Calculated properties

[PBE] Ta₂NbGe₆ in C222, (001) face, 20.5 Å film: mean distance to the nearest neighbour = 2.640 Å, distance between the film's outermost nuclei = 18.63 Å, shortest distance between two atoms = 2.566 Å
[PBEsol] demicheleite-(I) (bismuth sulfoiodide), (010) face, 4.2 Å film: electron affinity = 4.15 eV; vs observed: BiSI (Pnma): electron affinity 4.3 eV (film, nanostructure, UPS ionisation energy minus optical gap)
[PBEsol] PtIr in R-3m, (11-20) face, 9.6 Å film: mean distance to the nearest neighbour = 2.646 Å, distance between the film's outermost nuclei = 8.151 Å, shortest distance between two atoms = 2.591 Å
[PET-OMat-S (machine-learned potential)] WMoN2 in P63/mmc, neutral N vacancy, 32-atom cell, from the pure elements: formation energy = 1.39 eV
[HSE06] CeO₂ (ceria) in I4/mmm, N(O) center, under +1.6% of biaxial strain in the (001) plane, 1 in 16 (remark: doubtful): calculated widest gap near the Fermi level = 1.903 eV; vs observed: undoped CeO2 (Fm-3m): band gap 3.2 eV (bulk)
[PET-OMat-S (machine-learned potential)] ordered In₀.₅Al₀.₅N in P3m1, Va(In)× center, 36-atom cell, from the pure elements: formation energy = 5.71 eV
[r2SCAN] TiWO4 in P-421m, (001) surface, 11.6 Å film: density of states at the Fermi level = 0.466 states/eV per atom
[PBEsol] B2 cobalt aluminide: bulk modulus = 194 GPa; vs observed: bulk modulus 162 GPa (CsCl type)
[r2SCAN] ordered Ti₀.₅Zr₀.₅N in P4/mmm, (110) face, 4.4 Å film: mean distance to the nearest neighbour = 2.115 Å, distance between the film's outermost nuclei = 2.266 Å, shortest distance between two atoms = 2.067 Å
[PET-MAD-S 1.6 (machine-learned potential)] WMo₆C₇ in P-6m2: bulk modulus = 291 GPa
[r2SCAN] delafossite CuYO2 in R-3m, Cd substituting for Cu, 25% Cd: net spin moment of the cell = 1 μB, largest spin moment on one atom = 0.161 μB
[PBEsol] NiIrGe in P4/nmm, (001) surface, 12.2 Å film: work function = 4.96 eV
[r2SCAN] ordered PdGe₀.₅Si₀.₅ in Pmc2₁, Ni(Si) center, 1 in 8: density of states within about 0.4 eV of the Fermi level = 0.311 states/eV per atom
[LDA] Rb2Bi2Al2O7 in P-3m1 (remark: doubtful): hole mass (harmonic mean over directions) = 1.892 m_e
[r²SCAN+rVV10] corundum-type In2O3 in R-3c: calculated widest gap near the Fermi level = 1.822 eV, calculated gap between filled and empty levels = 1.822 eV; vs observed: band gap 3.0 eV (corundum type, approximate)
[PET-OMat-S (machine-learned potential)] Si₂CGe in Pmm2, Va(Ge)× center (site 3 of 3), 32-atom cell, from the pure elements: formation energy = 1.23 eV
[r2SCAN] B₂AlAsSb₂ in P3m1, (11-20) face, 7.6 Å film: electron affinity = 4.44 eV
[rVV10] Bi₃Sb₅S₆Se₆, 2D sheet: mean distance to the nearest neighbour = 2.680 Å, height between the outermost atoms = 11.07 Å, lattice constant a = 4.026 Å, lattice constant b = 11.30 Å, mean distance from Bi to its 3 nearest neighbours = 2.832 Å, mean distance from Sb to its 3 nearest neighbours = 2.674 Å
[LDA] Ga₂BP₃ in Cc, Se(P) center (site 2 of 3), 1 in 18: lattice constant a = 6.212 Å, lattice constant b = 10.93 Å, lattice constant c = 6.130 Å, mean distance from the doped site to its nearest neighbour = 2.117 Å, change in volume per atom = 0.687 %
[PBE] Ni₄MnCu₃ in I4/mmm, Pd(Cu) center (next to 4 Cu and 8 Ni), 16.7% Pd (remark: doubtful): density of states within about 0.4 eV of the Fermi level = 0.924 states/eV per atom, spin polarisation near the Fermi level = -28.63 %
[LDA] ordered Sn₀.₄Ge₀.₆ in Cm, Al(Ge) center (site 6 of 6), 1 in 18 (remark: doubtful: it includes the strain energy of another functional's geometry): substitution energy = 0.23 eV
[SCAN] 1T-TiSe2 in P-3m1, sheet, 5 layers: density of states within about 0.2 eV of the Fermi level = 0.235 states/eV per atom
[PBEsol] KBe₂BO₃F₂ in R32, Va(Be)× center, 36-atom cell: net spin moment of the cell = 1.999 μB, largest spin moment on one atom = 0.520 μB
[r2SCAN] GaAlSbAs in Cm: hole mass (harmonic mean over directions) = 0.139 m_e